Computed values

According to r²SCAN+rVV10, C4H8CuO6 [P-1] has a Cu 3d electron count per atom (filled states) of 9.2, an occupied Cu 3d band center relative to the valence band maximum of -1.98 eV, a H 1s electron count per atom (filled states) of 0.5, an occupied H 1s band center relative to the valence band maximum of -5.83 eV, a C 2p electron count per atom (filled states) of 2.3 and an occupied C 2p band center relative to the valence band maximum of -5.30 eV.
At the r²SCAN+rVV10 level, CaLa2SnN [P4/mmm] (remark: metallic, and in good metals electrons carry most of the heat) shows a Pugh's ratio B/G of 1.51, a longitudinal sound velocity vL of 4.82 km s⁻¹, a shear wave velocity of 2.86 km s⁻¹, an average sound speed v_avg of 3.16 km s⁻¹, a Debye temperature TD of 321 K and a κL,min of 0.68 W/mK.
At the r²SCAN level, LaMg2Cu [Cmcm] shows an EFG Vzz (La) of -6.64 ×10²¹ V/m², an EFG asymmetry parameter η at the La site of 0.19, a magnitude of e²qQ/h at the La site of 33.1 MHz, a highest-frequency La NQR line of 7.06 MHz, an EFG Vzz (Mg) of -0.56 ×10²¹ V/m² and an EFG asymmetry parameter η at the Mg site of 0.81.
According to r²SCAN, Ba2ScIrO6 [Fm-3m] has a saturation magnetization of 0.17 T and a spin polarization at the Fermi level of -100 %.
According to r²SCAN, MgIn4 [P4/mmm] has an In 5s electron count per atom (filled states) of 1.3, an occupied In 5s band centre relative to EF of -4.82 eV, an In 5p electron count per atom (filled states) of 2.0 and an occupied In 5p band centre relative to EF of -3.49 eV.
At the r²SCAN level, Rh5Zn [C2/m] shows an imaginary dielectric function ε2 (interband only) at 3 eV of 17 and an imaginary dielectric function ε2 (interband only) at 5 eV of 5.3.
At the r²SCAN level, CaPb3 [Pm-3m] shows a spectral reflectance R(λ) at 450 nm of 80 %, a spectral reflectance R(λ) at 550 nm of 81 %, a spectral reflectance R(λ) at 633 nm of 84 % and a spectral reflectance R(λ) at 650 nm of 85 %.
At the r²SCAN level, TiCu9 [C2/m] shows a density of states at the Fermi level of 0.43 per eV per atom.
According to r²SCAN, MgRuSi [Fmmm] has an unscreened free-carrier plasma energy ħω_p of 1.54 eV, a minimum unscreened plasma energy over polarizations of 1.02 eV, a lowest plasmon frequency of 19.39 eV, a percentage of solar radiation absorbed by an opaque slab of 58 %, a visible light transmission (VLT) through a 10 nm film of 45 % and a hyperbolic bandwidth of 0.06 eV.
According to r²SCAN, Fe7Al2 [P-3m1] has an iron 3d density of states at the Fermi energy per eV per iron atom of 0.56 and an aluminum 3p density of states at the Fermi energy per eV per aluminum atom of 0.22.
According to HSE, cation-ordered wurtzite Zn3WN4 has a calculated smallest direct gap of 4.07 eV, a bandgap calculated with spin–orbit coupling (SOC) of 3.85 eV and a calculated smallest direct gap including spin–orbit coupling (SOC) of 4.05 eV. As measured, it has a band gap of 4.0 eV (powder, diffuse reflectance).
According to r²SCAN, HfCr3Ge2 [P63/mmc] has a real dielectric function ε1(633 nm) of 9.2 and an optical dielectric constant (imaginary part, 633 nm) of 27.
According to r²SCAN with spin–orbit coupling, Cs3Mo2Cl9 [P63/mmc] has a m_orb(Mo) for M ∥ c of -0.054 μ_B and an orbital moment μL of Mo with magnetisation parallel to [120] of -0.050 μ_B.
According to r²SCAN, Heusler Co2NbSn has an absolute value of the spin moment μS at the Co site (SOC included) of 1.44 μ_B, an absolute value of the spin moment μS at the Nb site (SOC included) of 0.20 μ_B and a net μ_spin (SOC) of 2.99 μB per formula unit.
According to r²SCAN+U, In2MoSbO8 [Cmmm] has a first-order pressure coefficient of the electronic gap of 6.1 meV/GPa, a calculated slope of Eg versus the natural logarithm of volume of -1.17 eV, a calculated change in the smallest direct energy gap per unit volumetric strain of -1.11 eV, a slope of ln(magnetic moment) vs. ln(volume) of 0.43 and a bulk modulus B of 191 GPa.
According to r²SCAN+rVV10, TaTe4 [P4/ncc] has a Ta 5d electron count per atom (filled states) of 4.1, an occupied Ta 5d band centre relative to EF of -2.90 eV, a Te 5s electron count per atom (filled states) of 1.9, an occupied Te 5s band centre relative to EF of -11.64 eV, a Te 5p electron count per atom (filled states) of 4.1 and an occupied Te 5p band centre relative to EF of -3.39 eV.
According to r²SCAN, Sr3Ca2(PO4)3F [P1] has a P 3p electron count per atom (filled states) of 1.0, an occupied P 3p band center relative to the valence band maximum of -4.53 eV, an O 2p electron count per atom (filled states) of 5.1, an occupied O 2p band center relative to the valence band maximum of -2.21 eV, a F 2p electron count per atom (filled states) of 5.8 and an occupied F 2p band center relative to the valence band maximum of -2.53 eV.
At the r²SCAN level, SmNiGa4 [Cmcm] shows an average Bader volume of Sm of 18.4 Å³, an average Bader volume of Ni of 14.6 Å³ and an average Bader volume of Ga of 17.6 Å³.
At the r²SCAN level, CoIr [Pmmn] shows a slope of ln(magnetic moment) vs. ln(volume) of 0.89 and a bulk modulus B of 277 GPa.
At the HSE level, Sr2BeUS5 [Cmc21] shows a calculated bandgap of 1.89 eV.
At the r²SCAN+rVV10 level, Rb3CeSb2Te6 [C2/m] shows an energy separation between the spin-up and spin-down valence band maxima of 0.70 eV and an energy of the other spin channel's band edge above the conduction band minimum of 0.07 eV.
At the r²SCAN level, Cu5Au2Zn [I4/mmm] shows a σ_abs/V for a small spherical nanoparticle in water at λ = 400–700 nm of 30 μm²/μm³ and a σ_abs/V for a small spherical nanoparticle in water at λ = 700–1350 nm of 1.2 μm²/μm³.
At the r²SCAN level, SrPd2PtAs [P4/nmm] shows an average Bader volume of Sr of 17.3 Å³, an average Bader volume of Pd of 19.4 Å³, an average Bader volume of Pt of 23.8 Å³ and an average Bader volume of As of 17.9 Å³.
At the r²SCAN+rVV10 level, Na5BaCl7 [Cmcm] shows an average volume per atom of 23.7 Å³/atom.